GGA-PBEsol gives Mg₂NBr in R-3m a ne − no of 0.142. In the lab, Pt3Pb (Pm-3m) shows a volume of 16.71 Å³/atom (diffraction). rSCAN gives L12 Pt₃Pb in Pm-3m an average volume per atom of 17.2 Å³ per atom. GGA-PBEsol gives Pb₄SSe₂Te in R3m (at 3 GPa) an average volume per atom of 27.4 Å³ per atom. DFT-LDA predicts that rock-salt indium monophosphide has an electronic density of states near the Fermi level (within about 0.2 eV) of 0.514 states/eV per atom and a mean Fermi velocity ⟨vF⟩ of 7.844 10⁵ m/s. r2SCAN meta-GGA gives AlBP₂ in P-4m2 (+1% biaxial strain in the (001) plane, other dimensions held) an elastic strain energy of 2.468 meV/atom and an average in-plane stress (σxx + σyy)/2 (tensile > 0) of 2.541 GPa. HSE06 hybrid DFT gives ordered Mg₁.₅Zn₀.₅In in P4/mmm a lowest q = 0 optical phonon frequency ν_opt (minus sign if imaginary) of 39.76 cm^-1. HSE12 predicts that MoSi2-type Au₂Al (+1% biaxial strain in the (001) plane) has an electronic density of states near the Fermi level (within about 0.2 eV) of 0.205 states/eV per atom, a mean Fermi velocity ⟨vF⟩ of 13.40 10⁵ m/s, an elastic strain energy of 1.848 meV/atom and an average in-plane stress (σxx + σyy)/2 (tensile > 0) of 1.732 GPa. r2SCAN meta-GGA predicts that AgCuZnGeTe₄ in I-4 (+1.5% biaxial strain in the (001) plane, other dimensions held) has an electronic density of states near the Fermi level (within about 0.2 eV) of 0.080 states/eV per atom, an elastic strain energy of 4.240 meV/atom and an average in-plane stress (σxx + σyy)/2 (tensile > 0) of 1.504 GPa. PET-MAD-S 1.6 (machine-learned potential) predicts that AlB2-type HfB2 in P6/mmm (+0.75% biaxial strain in the (10-10) plane) has a lowest q = 0 optical phonon frequency ν_opt (minus sign if imaginary) of 409.5 cm^-1. PET-OMat-S (machine-learned potential) gives Cd4HgS3Te2 in R3m (+6.75% shear strain between [11-20] and [1-100]) (remark: without LO-TO splitting) a top zone-centre optical mode of 270 cm^-1. HSE06 hybrid DFT gives AgAuCdGeTe₄ in I-4 a directionally averaged hole effective mass (harmonic mean) of 0.124 mₑ and an energy of mixing ΔE_mix (reference states: Ag₂CdGeTe₄ and Au₂CdGeTe₄, both in space group I-4) of -1.374 meV/atom. r2SCAN meta-GGA predicts that NaLi₂Sb in Fm-3m has an E_f of -0.71 eV/atom. GGA-PBEsol predicts that K₄IClBr₂ in I-4 has a lowest q = 0 optical phonon frequency ν_opt (minus sign if imaginary) of 32.07 cm^-1, a one-third of the trace of the high-frequency dielectric tensor of 2.121, a zero-frequency electronic refractive index (directional average) of 1.456 and a ne − no of -0.003. GGA-PBEsol gives Cs₃F₂Cl in P-3m1 a G_VRH of 8.87 GPa, a Young's modulus (Voigt–Reuss–Hill average) of 23.30 GPa, a c11 of 30.35 GPa, a c12 of 14.37 GPa and a c13 of 16.84 GPa. DFT-LDA predicts that CoNiZnSn in F-43m has a magnetic moment per atom of 0.00 μB per atom. r²SCAN+D3(BJ) predicts that Sn₂TiS₂Se₄ in P-3m1 (+3% biaxial strain in the (0001) plane, other dimensions held) has a calculated Eg^dir of 0.461 eV. HSE06 hybrid DFT gives Cd₃Zn₂STe₄ in Cm a calculated energy gap of 1.58 eV. DFT-LDA predicts that MgAl₂Se₄ in I-4 (remark: doubtful) has a directionally averaged hole effective mass (harmonic mean) of 0.901 mₑ. optPBE-vdW predicts that ScZr₂Al in P4/mmm has an E_f of -0.29 eV/atom. DFT-LDA predicts that SnZnS₂ in P3m1 has a lowest q = 0 optical phonon frequency ν_opt (minus sign if imaginary) of 57.39 cm^-1. GGA-PBEsol predicts that Zr₃Nb₃N₄ in R32 (on the lattice of Zr3Mo3N4) has a ρ(300 K) of 65.6 μΩ·cm. r2SCAN meta-GGA gives V₃C in Cmcm an a-axis length of 2.979 Å, a lattice constant b of 8.471 Å, a unit-cell edge length c of 6.799 Å, a D_calc of 6.382 g/cm3 and an average nearest-neighbour interatomic distance of 2.182 Å. When HBr (Cmc21) is measured, the volume is 23.36 Å³/atom (diffraction). PET-MAD-S 1.6+D3(BJ) (machine-learned potential) predicts that hydrogen bromide phase III in Cmc2₁ has an average volume per atom of 22.4 Å³ per atom. MACE-MPA-0 (machine-learned potential) gives In₅P₂AsSb₂ in R3m a lowest q = 0 optical phonon frequency ν_opt (minus sign if imaginary) of 26.06 cm^-1.